DFT results

cubic SrTiO3 (Pm-3m) by r²SCAN => relative permittivity ε$_{r}$ (electronic contribution, averaged over directions) 5.638, direction-averaged n(0) 2.375, refractive index difference n$_{e}$ − n$_{o}$ 0.000; vs observed: electronic permittivity = 6.1 (refractive index squared), refractive index = 2.41 (visible light); SrTiO3 (phase not stated): size of the birefringence = 0.001 (single crystal, 99% 18O-substituted, ferroelectric, approximate low-temperature maximum, zero field, rotating analyzer)
tetragonal Li$_{2}$BaGeO$_{4}$ (I$\bar{4}$2m) by r²SCAN => electron band mass 0.47 m0
cubic Cd$_{4}$SSe$_{3}$ (P$\bar{4}$3m) by PBEsol => lowest optical phonon frequency at Γ (imaginary shown as negative) 40.48 cm^-1, average κ$_{L}$ at 300 K 8.011 W m⁻¹ K⁻¹, isotopically pure lattice thermal conductivity κ$_{pure}$ at 300 K, averaged over x, y and z 8.235 W m⁻¹ K⁻¹
monoclinic LuO$_{2}$ (C2/m) by MACE-MPA-0 (machine-learned potential) => volume per atom 12.2 A^3/atom
Cd4S3Te (P3m1) by r²SCAN => electron band mass 0.11 m0
tetragonal Ag$_{2}$ZnCd (I$\bar{4}$m2) by LDA => computed energy band gap 0.00 eV
rhombohedral Ca$_{2}$RuZn$_{3}$ (R$\bar{3}$m) by r²SCAN => lattice parameter a 5.436 Å, c-axis length 13.07 Å, ρ 5.623 g/cm³, nearest-neighbor distance averaged over all atoms 2.826 Å, mean Ca–neighbor distance (16 nearest neighbors) 3.203 Å
Ag4TeSe5 (I4/m) by PBEsol (remark: without LO-TO splitting) => highest-frequency Γ mode without LO–TO splitting 176 cm^-1
triclinic Cu$_{2}$In$_{2}$STe$_{2}$Se (P1) by LDA (remark: doubtful: the gap is so narrow that the bands may be crossed or inverted) => computed energy band gap 0.08 eV
hexagonal Ru$_{4}$CuAl$_{5}$ (P$\bar{6}$m2) by r²SCAN => DOS near E$_{F}$ (about ±0.2 eV) 0.427 states/eV per atom
orthorhombic TiSSe (Pmn2$_{1}$) by LDA => DOS near E$_{F}$ (about ±0.4 eV) 0.322 states/eV per atom
monoclinic BaSnS$_{2}$ (Pm) by PET-MAD-S 1.6 (machine-learned potential) => ΔE$_{f}$ -1.52 eV/atom
tetragonal Mg$_{4}$LaGa$_{3}$ (P4/mmm) by PBEsol => ΔE$_{f}$ -0.33 eV/atom
rutile vanadium(IV) oxide (P4$_{2}$/mnm), uniaxial strain ∥ [110]: +1% by r²SCAN => mean transverse strain ε$_{trans}$ -0.144 %
hexagonal TaSnSe$_{2}$ (P$\bar{6}$m2), uniaxial strain ∥ [1$\bar{1}$00]: -1.5% by PBEsol => lowest optical phonon frequency at Γ (imaginary shown as negative) 28.97 cm^-1
orthorhombic Al$_{3}$BP$_{3}$Sb (Pmm2) by AM05 => DOS near E$_{F}$ (about ±0.4 eV) 0.091 states/eV per atom
Au2AgZn (C2/m) by PBEsol => ΔE$_{f}$ -0.13 eV/atom
RbLiMg3O4 (Cm) by LDA (remark: doubtful) => directionally averaged hole effective mass (harmonic mean) 1.702 m0
tetragonal NbMoIr$_{2}$Al$_{4}$ (P$\bar{4}$m2) by PBEsol => DOS near E$_{F}$ (about ±0.2 eV) 0.647 states/eV per atom, G$_{VRH}$ 55.21 GPa, Hill-averaged Young's modulus 147.8 GPa, C$_{11}$ 163.5 GPa, C$_{12}$ 137.5 GPa, C$_{13}$ 133.7 GPa
CdZn5S4Se2 (P3m1), on the lattice of MgZn5S4Se2 by PBEsol (remark: doubtful) => total (electronic + ionic) dielectric constant 9.7
monoclinic Zn$_{2}$Si$_{2}$P$_{3}$Sb (C2) by AM05 => directionally averaged hole effective mass (harmonic mean) 0.208 m0
trigonal TiMoS$_{3}$Se (P3m1) by HSE06+D3(BJ) => bulk modulus 63 GPa
tetragonal NaAg$_{5}$Po$_{2}$F$_{2}$ (I4/mmm) by HSE06 (remark: doubtful: it includes the strain energy of another functional's geometry) => E$_{mix}$ (ref. Na$_{3}$PoF and Ag$_{3}$PoF, both Pm$\bar{3}$m) -20.49 meV atom⁻¹
cubic CrNi$_{3}$ (Pm$\bar{3}$m), at the lattice parameters of CrIr$_{3}$ by HSEsol (remark: doubtful: the cells may be in different spin or electronic states, so their differences needn't come from the stated change; without LO-TO splitting) => highest-frequency Γ mode without LO–TO splitting 228 cm^-1
trigonal RbLiZrF$_{6}$ (P312), at the lattice parameters of CsLiZrF$_{6}$ by SCAN0 => computed smallest direct gap 10.53 eV
Co2Fe (C2/c) by PBEsol+SOC => total magnetic moment per atom 1.85 Bohr magnetons per atom
anhydrite (CaSO4) (Cmcm), +0.8% uniaxial strain along [100] by PBEsol => volume per atom 12.7 A^3/atom; vs observed: unstrained CaSO4 (Cmcm): volume = 12.73 Å³/atom (diffraction)
orthorhombic Ta$_{4}$GeSi$_{7}$ (Pmm2) by SCAN (remark: doubtful: it includes the strain energy of another functional's geometry) => ΔE$_{f}$ -0.31 eV/atom
trigonal MgHgZnSe$_{3}$ (P3m1), -3% biaxial strain parallel to (11$\bar{2}$0) by HSE06 => strain along the (11$\bar{2}$0) plane normal 2.885 %
Sr6AlFeO2 (Fm-3m) by SevenNet-l3i5 (machine-learned potential) => G$_{VRH}$ 19.03 GPa, Hill-averaged Young's modulus 47.81 GPa, highest zone-center phonon frequency of the computed cell 270.0 cm^-1, Poisson's ratio ν$_{H}$ in the Hill approximation 0.256, polycrystalline longitudinal elastic wave velocity v$_{l}$ 3.934 km s⁻¹, v$_{t}$ (polycrystal) 2.253 km s⁻¹
Hg4CdSSeTe3 (Cm, #8) by SevenNet-0 (machine-learned potential) => bulk modulus 34 GPa
tetragonal YInSc$_{2}$Te$_{2}$ (P4mm) by HISS+SOC => DOS near E$_{F}$ (about ±0.2 eV) 0.584 states/eV per atom